When Ti₃GeO₈ [P3m1, No. 156] is calculated with GGA-PBEsol, the volume is 23.4 Å³/atom.
We ran HSE06@PBE on ZnMgHF₃ [Cmcm, No. 63] and found that its computed band gap is 6.91 eV.
We ran GGA-PBE on GaAuSTe [R3m, No. 160] and found that its lattice constant a is 4.240 Å, its lattice constant c is 20.67 Å, its density is 6.600 g/cm³, its mean distance to the nearest neighbour is 2.432 Å and its shortest distance between two atoms is 2.269 Å.
When a neutral chlorine vacancy (V_Cl) (12-fold site) in orthorhombic barium dichloride (24-atom supercell, Cl-rich conditions) is calculated with r²SCAN, the formation energy is 4.66 eV.
We ran PBE+D3(BJ) on a nanosheet of NiPtSe₂ [R3m, No. 160] (2 monolayers) and found that its cleavage energy is 0.87 J/m2.
We ran optB88-vdW on Pt₃SeS₅ [R3, No. 146] (remark: doubtful: it includes the strain energy of another functional's geometry) and found that its formation energy is -0.49 eV/atom.
We ran r²SCAN on Nb2HfO6 [P42/mnm] and found that its computed band gap is 0.27 eV.
In the lab, SnO2 (P42/mnm) shows a band gap of 3.6 eV (n-type). When pyrite-type tin(IV) oxide(001) surface (thickness t = 10.2 Å) is calculated with PBE+D3, the computed smallest direct gap is 0.414 eV.
We ran PBE+D3(BJ) on the (001) surface of CaCl2-type CaBr2 [Pnnm] (10.8 Å film) and found that its computed band gap is 4.29 eV.
We ran r²SCAN+SOC on NbTi₅ [P6/mmm, No. 191] and found that its density of states within about 0.4 eV of the Fermi level is 1.149 states/eV per atom.
When an indium substitutional on gold (In_Au) in BeAu [P2₁3, No. 198] (with 25% indium) is calculated with GGA-PBE, the density of states within about 0.4 eV of the Fermi level is 0.231 states/eV per atom.
When AlTlSSe(112̄0) surface [R3m, No. 160] (thickness t = 5.5 Å) is calculated with GGA-PBE (remark: doubtful: it includes the strain energy of another functional's geometry), the surface energy is 0.06 J/m2.
When BiLaS₃(112̄0) surface [P3m1, No. 156] (thickness t = 6.9 Å) is calculated with MACE-MPA-0 (machine-learned potential), the surface energy is 0.26 J/m2.
We ran PBE+D4 on a neutral In vacancy in alpha′-Ag3In [Pm-3m] (32-atom cell) (remark: doubtful) and found that its density of states within about 0.4 eV of the Fermi level is 0.300 states/eV per atom.
In the lab, AlN (P63mc) shows a volume of 10.43 Å³/atom (diffraction). When AlN [P-6m2] is calculated with rVV10, the volume is 12.9 Å³/atom.
When HgCd₄S₅ [I4̄m2, No. 119] is calculated with GGA-PBE, the elastic constant C13 is 46.87 GPa, the elastic constant C33 is 65.42 GPa, the elastic constant C44 is 25.12 GPa, the Poisson's ratio (Hill average) is 0.355, the longitudinal speed of sound in a polycrystal is 3.851 km/s and the transverse speed of sound in a polycrystal is 1.824 km/s.
When a sheet of AgSb2AlSe5 [P3m1] (1 layer) is calculated with r²SCAN+rVV10 (remark: doubtful), the work function is 3.99 eV.
When IrRu [P4/mmm, No. 123] is calculated with GGA-PBE, the volume is 14.1 Å³/atom.
Experiment gives Mo0.5W0.5Se2 (monolayer, P63/mmc) an optical gap of 1.65 eV (monolayer, 12 K, photoluminescence). We ran HSE06@PBE on a nanosheet of MoWSe₄ [Pm, No. 6] (4 monolayers) and found that its computed band gap is 1.39 eV.
When an oxygen substitutional on boron (O_B) in Nb₃B₂ [P4/mbm, No. 127] (substitution level 1/12) is calculated with MACE-MPA-0 (machine-learned potential), the substitution energy is 0.25 eV.
When an antimony substitutional on selenium (Sb_Se) in HgCdSSe [P3m1, No. 156] (substitution level 1/9) is calculated with HSE, the net spin moment of the cell is 1 μB and the largest spin moment on one atom is 0.253 μB.
We ran GGA-PBE on the (11-20) surface of HfMoN2 [P-6m2] (5.9 Å film) and found that its work function is 3.52 eV.
When an arsenic substitutional on sulfur (As_S) in SnS₂ (stannic sulfide) [I4₁/amd, No. 141] (substitution level 1/16) is calculated with GGA-PBEsol (remark: doubtful), the net spin moment of the cell is 0.332 μB and the largest spin moment on one atom is 0.080 μB.
When V₄TiSi₃(101) surface [I4/mcm, No. 140] (thickness t = 8.5 Å) is calculated with GGA-PBE, the surface energy is 2.05 J/m2.